Crystal  Symmetry  experiment  Method  Remark  Result
Cu8Mo12O48Zn7  P1, no. 1  -  r2SCAN  the magnetic order is undecided  maximum local moment m_max 0.41 Bohr magnetons; magnetization 0.02 T; abs(P(EF)) 100 %; E(lowest non-FM order) − E(FM) 1 meV per magnetic atom
Co2MnGa  P4/mmm  Co2MnGa (Fm-3m): saturation moment per atom 1.02 μB; Co2MnGa (L21, Fm-3m): ordered moment 3 μB (for Mn)  r2SCAN  -  maximum local moment m_max 3.29 Bohr magnetons; magnetization 0.00 T; abs(P(EF)) 0.00 %; E(lowest non-FM order) − E(FM) -32 meV per magnetic atom
CaMn2O8Sr3  P4mm, no. 99  -  r2SCAN  -  maximum local moment m_max 2.41 Bohr magnetons; magnetization 0.00 T; E(lowest non-FM order) − E(FM) -73 meV per magnetic atom
Mo2O3  R-3c, no. 167  -  r2SCAN+U  -  maximum local moment m_max 1.70 Bohr magnetons; magnetization 0.00 T; E(lowest non-FM order) − E(FM) -203 meV per magnetic atom
Ba8Sr2Au3IrO16  Pmm2  -  r2SCAN  the magnetic order is undecided  maximum local moment m_max 0.86 Bohr magnetons; magnetization 0.05 T
NdScSn  I4/mmm, no. 139  -  r2SCAN  4f moments left out  maximum local moment m_max 0.29 Bohr magnetons; magnetization 0.14 T; abs(P(EF)) 69 %; E(lowest non-FM order) − E(FM) 21 meV per magnetic atom
O12Ru4Zn3  Im-3, no. 204  -  r2SCAN  -  maximum local moment m_max 1.31 Bohr magnetons; magnetization 0.57 T; abs(P(EF)) 100 %; E(lowest non-FM order) − E(FM) 37 meV per magnetic atom
MgSc4  C2/m, no. 12  -  r2SCAN+rVV10  the magnetic order is undecided  maximum local moment m_max 0.56 Bohr magnetons; magnetization 0.00 T; abs(P(EF)) 0.00 %; E(lowest non-FM order) − E(FM) -2 meV per magnetic atom
Rh2Te2V  Pbam, no. 55  -  r2SCAN+rVV10  -  maximum local moment m_max 1.52 Bohr magnetons; magnetization 0.00 T; abs(P(EF)) 0.00 %; E(lowest non-FM order) − E(FM) -38 meV per magnetic atom
Sr8Cu7BeF32  Immm  -  r2SCAN+U  the magnetic order is undecided  maximum local moment m_max 0.79 Bohr magnetons; magnetization 0.02 T; E(lowest non-FM order) − E(FM) -1 meV per magnetic atom
AuBa24Mo7O48  P-1, no. 2  -  r2SCAN  -  maximum local moment m_max 0.12 Bohr magnetons; magnetization 0.01 T
cubic spinel CdCr2O4  -  -  r2SCAN  -  maximum local moment m_max 2.45 Bohr magnetons; magnetization 0.00 T; E(lowest non-FM order) − E(FM) -2 meV per magnetic atom
Cs2Gd2Sb2Se9  C2/m, no. 12  -  r2SCAN+rVV10  -  maximum local moment m_max 7.00 Bohr magnetons; magnetization 0.00 T; E(lowest non-FM order) − E(FM) -1 meV per magnetic atom
MgO32Sr3V12  C2/m, no. 12  -  r2SCAN+U  the magnetic order is undecided  maximum local moment m_max 0.77 Bohr magnetons; magnetization 0.07 T; E(lowest non-FM order) − E(FM) 0.0 meV per magnetic atom
F48TaTi7Zn8  R-3, no. 148  -  r2SCAN0  the magnetic order is undecided  maximum local moment m_max 0.25 Bohr magnetons; magnetization 0.01 T
weberite-type Gd3NbO7  Cmcm, no. 63  -  r2SCAN  the magnetic order is undecided  maximum local moment m_max 6.87 Bohr magnetons; magnetization 0.00 T; E(lowest non-FM order) − E(FM) -3 meV per magnetic atom
Fe15Pt40Zr  P1, no. 1  -  r2SCAN  -  maximum local moment m_max 3.45 Bohr magnetons; magnetization 0.88 T; abs(P(EF)) 54 %; E(lowest non-FM order) − E(FM) 27 meV per magnetic atom
NZr2  P-3m1, no. 164  -  r2SCAN  the magnetic order is undecided  maximum local moment m_max 0.08 Bohr magnetons; magnetization 0.13 T; abs(P(EF)) 41 %
Ag4O3  I41/amd, no. 141  -  r2SCAN  the magnetic order is undecided  maximum local moment m_max 0.26 Bohr magnetons; magnetization 0.00 T; E(lowest non-FM order) − E(FM) -4 meV per magnetic atom
NiO8V3  P1, no. 1  -  r2SCAN+U  the magnetic order is undecided  maximum local moment m_max 1.66 Bohr magnetons; magnetization 0.26 T; E(lowest non-FM order) − E(FM) 0.0 meV per magnetic atom
CoTe  P63/mmc  -  r2SCAN+rVV10  -  maximum local moment m_max 1.49 Bohr magnetons; magnetization 0.00 T; abs(P(EF)) 0.00 %; E(lowest non-FM order) − E(FM) -14.6 meV per magnetic atom
CrO6ScTe  P321, no. 150  -  r2SCAN+U  the magnetic order is undecided  maximum local moment m_max 2.45 Bohr magnetons; magnetization 0.12 T; E(lowest non-FM order) − E(FM) -4 meV per magnetic atom
AlO6Ta2  P42/mnm, no. 136  -  PBE0  -  maximum local moment m_max 0.19 Bohr magnetons; magnetization 0.00 T; E(lowest non-FM order) − E(FM) -7 meV per magnetic atom
MnSc2Se4  Fd-3m  ordered moment 3.57 μB (for Mn, 1.25 K, neutron powder diffraction), saturation moment per atom 0.6786 μB (single crystal, in a saturating field, 0.5 K, pulsed-field magnetization to 23 T)  r2SCAN  -  maximum local moment m_max 4.30 Bohr magnetons; magnetization 0.00 T; E(lowest non-FM order) − E(FM) -5 meV per magnetic atom